Formula; Symmetry; System; Theory; Remark; Result; experiment
In2Al3N5; I-4m2; -; B3PW91; -; "calculated largest energy gap near the Fermi level 2.972 eV; calculated energy gap between occupied and unoccupied states 2.972 eV"; -
K5PdO2I; P4/mmm; neutral O vacancy, 36-atom cell; hybrid DFT (HSE06); -; "calculated largest energy gap near the Fermi level 0.904 eV; calculated energy gap between occupied and unoccupied states 0.476 eV"; -
ordered SnS0.5Se1.5; P3m1; -; HSE06+D3(BJ); -; "calculated largest energy gap near the Fermi level 1.252 eV; calculated energy gap between occupied and unoccupied states 1.252 eV"; -
MnCl2Br2; P-1; Re at the Mn position (ReMn), sublattice concentration 1/6; hybrid DFT (HSE06); -; "calculated largest energy gap near the Fermi level 0.726 eV; calculated energy gap between occupied and unoccupied states 0.726 eV; total magnetization of the cell 18 Bohr magnetons; largest on-site spin moment 3.640 Bohr magnetons"; -
AuTlS2; P4/mbm; Co at the Au position (CoAu), sublattice concentration 1/8; hybrid DFT (HSE06); -; "calculated largest energy gap near the Fermi level 0.594 eV; calculated energy gap between occupied and unoccupied states 0.594 eV; total magnetization of the cell 2 Bohr magnetons; largest on-site spin moment 1.987 Bohr magnetons"; -
Sn3Br2I4; P-3m1; -; DD-r2SCANH; -; "calculated largest energy gap near the Fermi level 2.709 eV; calculated energy gap between occupied and unoccupied states 2.709 eV"; -
ordered BeZnS0.5Te1.5; P-4m2; Au at the Be position (AuBe), sublattice concentration 1/8; DFT-PBEsol; -; "calculated largest energy gap near the Fermi level 1.021 eV; calculated energy gap between occupied and unoccupied states 0.000 eV"; -
alpha′-gallium sesquisulfide; Cc; C at the S position (CS) (site 1 of 3), sublattice concentration 1/24; DD-RSH-CAM; doubtful: a hybrid seldom loses a moment, so this one has probably kept a false state from its start; "calculated largest energy gap near the Fermi level 1.923 eV; calculated energy gap between occupied and unoccupied states 0.613 eV; total magnetization of the cell 0.000 Bohr magnetons; largest on-site spin moment 0.532 Bohr magnetons"; undoped Ga2S3 (Cc): band gap 3.2 eV
ordered Hf0.8Zr0.2SSe; Cm; As at the Se position (AsSe) (site 5 of 5), sublattice concentration 1/10; HSE06+D3(BJ); -; "calculated largest energy gap near the Fermi level 0.725 eV; calculated energy gap between occupied and unoccupied states 0.000 eV"; -
CaZnO2; P3121; Ag substituting for Zn, 1 in 9; r2SCAN+D4; -; "calculated largest energy gap near the Fermi level 2.104 eV; calculated energy gap between occupied and unoccupied states 0.483 eV"; -
In2Al5Sb7; I-4m2; neutral Sb-on-In antisite defect (SbIn), 28-atom supercell; r2SCAN0; -; "calculated largest energy gap near the Fermi level 1.149 eV; calculated energy gap between occupied and unoccupied states 1.149 eV"; -
SnSb4Se7; P21/m; Al at the Sn position (AlSn), sublattice concentration 1/4; hybrid DFT (HSE06); -; "calculated largest energy gap near the Fermi level 0.975 eV; calculated energy gap between occupied and unoccupied states 0.000 eV"; -
Y2VO5; C2/c; Cr at the vanadium position (Cr_V), sublattice concentration 1/4; HISS; -; "calculated largest energy gap near the Fermi level 3.973 eV; calculated energy gap between occupied and unoccupied states 3.973 eV; total magnetization of the cell 5 Bohr magnetons; largest on-site spin moment 1.641 Bohr magnetons"; -
TlMnSbI6; P312; neutral H interstitial defect (H_i), 27-atom supercell; SCAN0; -; "calculated largest energy gap near the Fermi level 3.183 eV; calculated energy gap between occupied and unoccupied states 3.183 eV; total magnetization of the cell 14 Bohr magnetons; largest on-site spin moment 4.583 Bohr magnetons"; -
HfSn3S7Se; Cm; As substituting for S (site 5 of 7), 1 in 14; DFT (r2SCAN); -; "calculated largest energy gap near the Fermi level 0.337 eV; calculated energy gap between occupied and unoccupied states 0.337 eV"; -
TlCuSe; P4/nmm; neutral F interstitial defect (F_i), 24-atom supercell; hybrid DFT (HSE06); -; "calculated largest energy gap near the Fermi level 0.701 eV; calculated energy gap between occupied and unoccupied states 0.000 eV"; TlCuSe (P4/nmm): band gap 0.56 eV (polycrystal, doped, Arrhenius fit of Hall carrier density)